Calculated properties

Compound, Space group, System, Theory, Remark, Highest phonon wavenumber at q = 0 (without LO–TO splitting) [1/cm], lab value
NbW2MoSe8, "Pmm2, orthorhombic", -, GFN1-xTB (tight binding), without LO-TO splitting, 301, -
ordered InOCl0.5Br0.5, "Pmm2, orthorhombic", shear strain of +1.5% between the [100] and [001] directions, PBE+D3(BJ), without LO-TO splitting, 604, -
ordered Zr0.5Ti0.5S2, "P2/c, monoclinic", -, DFT-PBEsol, without LO-TO splitting, 402, -
ordered W0.5Mo0.5SSe, -, "freestanding sheet, εxx = +3.2%, other strain components zero, x ∥ shortest lattice vector", DFT-r2SCAN, without LO-TO splitting, 402, -
4H-germanium, "P63/mmc, hexagonal", (0001) in-plane biaxial strain of -1%, GFN1-xTB (tight binding), without LO-TO splitting, 238, "unstrained Ge (diamond, Fd-3m): highest zone-centre phonon = 300.7 cm⁻¹ (single crystal, 298 K, Raman scattering)"
In4Ga3N7, "R3m, rhombohedral", -, PET-OMat-S (machine-learned potential), without LO-TO splitting, 643, -
Hf2PtNiSi4, "Pm, monoclinic", -, SevenNet-l3i5 (machine-learned potential), without LO-TO splitting, 388, -
MgPbSSe, "R3m, rhombohedral", -, DFT-PBEsol, without LO-TO splitting, 232, -
Ru4GeC3, "R3m, rhombohedral", -, PET-MAD-S 1.6 (machine-learned potential), doubtful: it relaxed to a cell whose proportions differ from the given one's by over 8%; without LO-TO splitting, 698, -
Ta3Mo5Si8, "Pmm2, orthorhombic", -, PET-OMat-S (machine-learned potential), without LO-TO splitting, 415, -
RuNiAl2, "P4/mmm, tetragonal", "under biaxial strain of +1.6% in the (001) plane, other dimensions fixed", DFT-PBE, without LO-TO splitting, 367, -
Fe2Co2PtAu3, "P4mm, tetragonal", -, MACE-MPA-0 (machine-learned potential), without LO-TO splitting, 201, -
CdP2 (cadmium diphosphide), "Pna21, orthorhombic", -, PET-OMat-S (machine-learned potential), without LO-TO splitting, 449, "CdP2 (P43212): highest zone-centre phonon = 465.7 cm⁻¹ (single crystal, infrared reflectance)"
ordered K0.5Li0.5TaO3, "C2, monoclinic", -, DFT-PBEsol, without LO-TO splitting, 775, -
CoPtNi2Si4, Pm, -, SevenNet-0 (machine-learned potential), without LO-TO splitting, 389, -
rock-salt InN, Fm-3m, -, WC, without LO-TO splitting, 269, "InN (F-43m): highest zone-centre phonon = 457 cm⁻¹ (film, Raman scattering)"